First-principles data

vdW-DF2 gives hexagonal SrPtGa in P6_3/mmc an average volume per atom of 26 Å³ per atom.

mBEEF predicts that orthorhombic HfTiPd2W2 in Imm2 has an average volume per atom of 17 Å³ per atom.

SevenNet-l3i5 (machine-learned potential) predicts that trigonal BaZn2MgSi2O8 in P-3 has an E_form of -2.5 eV/atom.

PET-OMAD-S+D3(BJ) (machine-learned potential) gives triclinic AuSeCl in P-1 an average volume per atom of 24 Å³ per atom.

PBEsol predicts that M'-type lutetium tantalate has a lowest q = 0 optical phonon frequency ν_opt (minus sign if imaginary) of 99.45 cm^-1, an orientation-averaged phonon thermal conductivity at 300 K of 4.787 W/(m·K) and a Tr(κL)/3 at 300 K with zero isotopic mass variance of 4.789 W/(m·K).

PET-MAD-S 1.6 (machine-learned potential) predicts that tetragonal GaAl2As2P in I-4m2 has an E_form of -0.6 eV/atom.

r2SCAN predicts that L21 ScPd2In has an average volume per atom of 17 Å³ per atom.

When BeO (P63mc) is measured, the cohesive energy is 1183.1 kJ/mol, or 6.131 eV per atom (298 K, enthalpy of atomisation at 298.15 K). AFQMC gives zinc-blende beryllium oxide a cohesive energy of 6.168 eV/atom.

HSE06 predicts that Mo2GaC MAX phase in P6_3/mmc (+2% (0001) biaxial strain, out-of-plane dimension fixed) has a density of states within about 0.2 eV of the Fermi energy of 0.459 states/eV per atom, a strain energy per atom of 13.11 meV per atom and an average in-plane normal stress (+ tensile, − compressive) of 7.769 GPa.

LDA gives tetragonal AgCuGa4 in P4/mmm an average volume per atom of 17 Å³ per atom.

PBEsol gives cubic BaSrZnSeO6 in F-43m an elastic-constant Debye temperature TD of 474.0 K.

r2SCAN+SOC predicts that hexagonal TiNbWN3 in P-6 has a density of states within about 0.2 eV of the Fermi energy of 0.056 states/eV per atom.

PET-OMat-S (machine-learned potential) predicts that orthorhombic calcium peroxide (CaO2) in Cmcm (biaxially strained by +3% in the (001) plane) has an average volume per atom of 15 Å³ per atom.

As measured, SrSiN2 (P21/c) has an optical gap of 4.2 eV (roughly, at an unstated temperature). DD-PBE0 gives tetragonal SrSiN2 in I-42d a calculated band-gap energy of 5.1 eV.

r2SCAN gives orthorhombic monocalcium aluminate (CaAl2O4) in Cmcm (remark: without LO-TO splitting) a maximum zone-center phonon frequency (no LO-TO splitting) of 781 cm^-1.

PBEsol predicts that tetragonal InGaB2N4 in I-42m has an electron band mass of 0.28 m₀.

As measured, unstrained NbN (phase not stated) has an electron–phonon coupling constant of 0.95 (femtosecond pump-probe reflectivity). r2SCAN gives NbN in Cm (on the lattice of WN) an e-ph coupling constant of 0.339 and an electronic mean free path at T = 300 K of 6.522 nm.

LDA gives ZnIn2SnSb4 in I-42m a C44 of 31.69 GPa, a Poisson's ratio (Voigt–Reuss–Hill average) of 0.284, a longitudinal wave velocity of the polycrystalline aggregate of 3.718 km s⁻¹, a polycrystalline transverse sound velocity of 2.042 km s⁻¹ and an elastic-constant Debye temperature TD of 213.7 K.

PBEsol gives trigonal BaCd2O3 in P-3m1 a C33 of 162.1 GPa, a C44 of 38.90 GPa, a Poisson's ratio (Voigt–Reuss–Hill average) of 0.368, a longitudinal wave velocity of the polycrystalline aggregate of 4.581 km s⁻¹, a polycrystalline transverse sound velocity of 2.093 km s⁻¹ and an elastic-constant Debye temperature TD of 283.6 K.

mBEEF gives Mg3Zn2Te5 in I-4m2 (+2.25% uniaxial strain along [001]) a uniaxial stress (tension positive) of 0.862 GPa.

r2SCAN+SOC predicts that tetragonal HfNb3Ru2Zn2 in I4mm has an E_form of -0.2 eV/atom.

r2SCAN+D3(BJ) predicts that gamma-indium monoselenide in R3m (applied [1-100]–[0001] shear of +1.5%) has a lowest q = 0 optical phonon frequency ν_opt (minus sign if imaginary) of 40.04 cm^-1.

HSE06 gives tetragonal HfAg5 in P4/mmm an average volume per atom of 18 Å³ per atom.

SevenNet-l3i5 (machine-learned potential) gives orthorhombic WTi2VC4 in Pmm2 an arithmetic mean of the Voigt and Reuss shear moduli of 127.1 GPa, a Young's modulus (Voigt–Reuss–Hill average) of 326.1 GPa, a Poisson's ratio (Voigt–Reuss–Hill average) of 0.283, a longitudinal wave velocity of the polycrystalline aggregate of 7.330 km s⁻¹, a polycrystalline transverse sound velocity of 4.031 km s⁻¹ and an elastic-constant Debye temperature TD of 619.9 K.

HSE06 predicts that monoclinic LiCu2VSeS3 in Cm has an average volume per atom of 23 Å³ per atom.

r2SCAN gives ε-iron monosilicide in P2_13 (+3% (001) biaxial strain, out-of-plane dimension fixed) a lowest q = 0 optical phonon frequency ν_opt (minus sign if imaginary) of 210.8 cm^-1.

rSCAN predicts that tetragonal VHfCN in I4_1md has a calculated band-gap energy of 0.0 eV.

When MnGe (B20, P213) at ambient pressure is measured, the saturation moment per atom is 0.95 μB (in a saturating field, 5 K, approximate; field-induced technical saturation above about 13 T, helimagnet, magnetization curves). LDA gives cubic manganese monogermanide (MnGe) in P2_13 (15 GPa) a net magnetization of 0.9 Bohr magnetons per atom.

HSE12s gives monoclinic Ta2Nb7 in C2/m an average volume per atom of 18 Å³ per atom.

PBEsol gives triclinic BeCu2SnSeS3 in P1 (5 GPa) a lowest q = 0 optical phonon frequency ν_opt (minus sign if imaginary) of 65.88 cm^-1.

PET-OMat-S (machine-learned potential) gives monoclinic SrC2N2Se2 in C2/c a compression modulus of 24 GPa.

PBEsol gives orthorhombic Ta3Nb2W in Cmmm a density of states within about 0.4 eV of the Fermi energy of 1.165 states/eV per atom, an arithmetic mean of the Voigt and Reuss shear moduli of 60.36 GPa, a Young's modulus (Voigt–Reuss–Hill average) of 165.5 GPa, a highest Gamma-point phonon wavenumber of the calculated cell of 210.5 cm^-1, an energy of mixing ΔE_mix (reference states: Nb5W and Ta5W, both in space group Cmmm) of -6.638 meV per atom and a Poisson's ratio (Voigt–Reuss–Hill average) of 0.371.